Calculated properties

PET-OMat-S (machine-learned potential) gives Bi2Ca2O7 (No. 2) a mean atomic volume of 16.8 Å³/atom. LDA predicts that ZnRhIrTa (No. 119) (uniaxially strained by +0.75% along [001]) has a mean atomic volume of 14.3 Å³/atom. r²SCAN predicts that Zn4SSe3 (No. 215) (at p = 6 GPa) has a mean atomic volume of 20.3 Å³/atom. In the lab, RbTcO4 (I41/a) shows a volume of 18.70 Å³/atom (diffraction). PET-OMAD-S (machine-learned potential) predicts that scheelite-type rubidium pertechnetate has a mean atomic volume of 18.6 Å³/atom. PBEsol predicts that GaNi2Si (No. 123) has a mean atomic volume of 11.4 Å³/atom. r²SCAN gives MnZr3O (No. 221) (uniaxially strained by -1% along [110]) a mean atomic volume of 17.5 Å³/atom. rVV10 gives 1T-HfTe2 (P-3m1) (at 1.5 GPa) a mean atomic volume of 30.1 Å³/atom. PBEsol predicts that AlLiRb2Cl6 (No. 225) has a mean atomic volume of 23.4 Å³/atom. r2SCAN+rVV10 predicts that MoMnF6 (No. 148) has a mean atomic volume of 13.0 Å³/atom. MACE-MPA-0 (machine-learned potential) predicts that MoB3 (molybdenum triboride) (No. 166) has a mean atomic volume of 9.2 Å³/atom. r²SCAN gives NiFe3PdCr (No. 160) a mean atomic volume of 13.1 Å³/atom. Experimentally, PtO (P42/mmc) has a volume of 12.34 Å³/atom (diffraction). LDA gives PtS-type platinous oxide a mean atomic volume of 12.3 Å³/atom. Experiment gives LuPO4 (I41/amd) a volume of 11.44 Å³/atom (298 K, diffraction). r²SCAN gives LuPO4 (lutetium(III) phosphate) (No. 125) a mean atomic volume of 10.4 Å³/atom. HSE06 predicts that AgCuSn4 (P4/mmm) has a mean atomic volume of 24.0 Å³/atom. optB88-vdW gives ZnAg2 (No. 139) (under biaxial strain of +1.2% in the (100) plane) a mean atomic volume of 17.2 Å³/atom. r2SCAN+rVV10 gives 2H-CuYO2 (under biaxial strain of +0.5% in the (0001) plane) a mean atomic volume of 15.3 Å³/atom. HSE06 gives YLiS2 (No. 141) a mean atomic volume of 20.4 Å³/atom. PET-OMat-S (machine-learned potential) gives GePb3C3Sn (No. 8) a mean atomic volume of 21.4 Å³/atom. HSE06 gives Ga4Pt3Ba (No. 123) a mean atomic volume of 19.9 Å³/atom. Experiment gives unstrained Ni2V (Immm) a volume of 11.57 Å³/atom (diffraction). PET-OMAD-S (machine-learned potential) predicts that Pt2Mo-type Ni2V (under biaxial strain of -0.8% in the (001) plane) has a mean atomic volume of 10.9 Å³/atom. PET-OMat-S+D3(BJ) (machine-learned potential) predicts that B2BrI5 (No. 6) has a mean atomic volume of 37.1 Å³/atom. PET-OMAD-S (machine-learned potential) predicts that AlGaP2 (No. 115) (under biaxial strain of +1% in the (001) plane) has a mean atomic volume of 20.5 Å³/atom. r2SCAN+D3(BJ) predicts that Nb2Sc5O12 (No. 12) (under biaxial strain of -1% in the (100) plane) has a mean atomic volume of 11.3 Å³/atom. HSE06 gives TiHfGe4 (No. 38) (under biaxial strain of +2.4% in the (001) plane) a mean atomic volume of 17.3 Å³/atom. TM gives MgCdSe2 (No. 123) a mean atomic volume of 21.5 Å³/atom. r2SCAN-L gives Ta2ZrTiGe2 (No. 107) a mean atomic volume of 18.0 Å³/atom. When unstrained Al2O3 (C2/m) is measured, the volume is 9.37 Å³/atom (diffraction). PBEsol gives theta-aluminum(III) oxide (uniaxially strained by +0.8% along [100]) a mean atomic volume of 9.5 Å³/atom. LDA predicts that PtCoO2 (R-3m) (at 15 GPa) has a mean atomic volume of 9.4 Å³/atom. As measured, unstrained BAs (F-43m) has a volume of 13.63 Å³/atom (diffraction). r2SCAN+D3(BJ)-ATM predicts that cubic BAs (F-43m) (+1.5% uniaxial strain along [001]) has a mean atomic volume of 13.7 Å³/atom. HISS+SOC gives Ru3LuB (No. 221) a mean atomic volume of 14.0 Å³/atom. r2SCAN+D3(BJ) predicts that Cd4MgBeSe5Te (Cm) has a mean atomic volume of 26.9 Å³/atom. As measured, Pt3V (I4/mmm) has a volume of 14.58 Å³/atom (diffraction). MACE-MPA-0 (machine-learned potential) predicts that D022 Pt3V has a mean atomic volume of 15.0 Å³/atom.